Computed values

Task: estimate the PET-OMAD-S (machine-learned potential) result for Ga₂AlSb₃ (I4̄m2, #119).
Answer: C44 36.02 GPa, ν (Hill average) 0.263, empirically estimated Vickers hardness 4.121 GPa, polycrystalline longitudinal sound velocity 4.067 km/s, transverse acoustic velocity v_T in polycrystalline form 2.308 km/s and Debye temperature derived from elastic moduli 249.5 K

Task: estimate the WC result for InGa₂PAs₂ (I4̄m2, #119).
Answer: theoretical minimum direct energy gap 0.307 eV

Q: What does bond-order (force field) give for zinc-blende gallium(III) arsenide (F4̄3m, #216) (ε_[110] = +2.4%, uniaxial)?
A: The strain energy is 4.297 meV atom⁻¹ and the uniaxial stress (tension positive) is 2.527 GPa.

Q: What does optB88-vdW give for HfSiC2 (R3m) (-2% uniaxial strain along [0001])?
A: The theoretical minimum direct energy gap is 1.380 eV.

Q: What does PBEsol give for Hf₃Ge (Pm3̄n, #223)?
A: The N(E) within ~0.2 eV of E_F is 1.140 states/eV per atom, the Hill-averaged shear modulus G_H is 49.57 GPa, the Young's modulus E in the Hill approximation is 131.2 GPa, the C11 is 243.6 GPa, the C12 is 63.77 GPa and the C44 is 32.52 GPa.

Q: What does HSE03 give for InGaN₂ (P4̄m2, #115)?
A: The theoretical minimum direct energy gap is 1.220 eV.
As measured, In0.5Ga0.5N (alloy, wurtzite, P63mc) has a band gap of 1.75 eV (film, 295 K, optical absorption).

Q: What does r²SCAN+rVV10 give for LiBGeO₄ (I4̄, #82) (+1.6% equibiaxial strain in (001))?
A: The effective mass of electrons is 0.58 mₑ.

Q: What does r2SCAN give for rock-salt strontium sulphide (+3% equibiaxial strain in (111))?
A: The atomic volume is 28.7 Å^3/atom.
In the lab, unstrained SrS (Fm-3m) shows a volume of 27.26 Å³/atom (diffraction).

Q: What does r2SCAN give for D022 TaGa₃?
A: The theoretical band gap is 0.00 eV.

Q: What does PBEsol give for B2 RhIn?
A: The N(E) within ~0.2 eV of E_F is 0.551 states/eV per atom, the Fermi-surface average of v_F is 3.840 10⁵ m/s, the polarization-averaged intraband plasma energy is 5.002 eV and the ρ × λ (directional average) is 11.87 10⁻¹⁶ Ω m².

Q: What does RPBE give for rock-salt zirconium mononitride (Fm3̄m, #225)?
A: The N(E) within ~0.4 eV of E_F is 0.319 states/eV per atom.

Task: estimate the PBEsol result for TiNb₂ (P3̄m1, #164).
Answer: density 7.544 g/cm^3, mean nearest-neighbor separation 2.777 Å, unit-cell edge length a 4.585 Å, unit-cell parameter c 2.826 Å and mean distance d_avg of the 8 nearest atoms from the Nb site 2.804 Å

Task: estimate the PBEsol result for RhPtTi₂ (P4/mmm, #123).
Answer: lowest q = 0 optical phonon frequency ν_opt (minus sign if imaginary) 112.0 cm-1

Task: estimate the PBEsol result for Mg₃In₂ (R3̄m, #166).
Answer: N(E) within ~0.2 eV of E_F 0.471 states/eV per atom, C11 55.29 GPa, C12 35.69 GPa, C13 28.28 GPa, C33 72.06 GPa and C44 5.21 GPa

Task: estimate the mBJ result for Ga₃P₂As (I4̄m2, #119).
Answer: theoretical minimum direct energy gap 2.264 eV

Task: estimate the PBEsol result for TiCd (P4/nmm).
Answer: atomic volume 18.2 Å^3/atom
Experiment gives TiCd (P4/nmm) a volume of 18.88 Å³/atom (diffraction).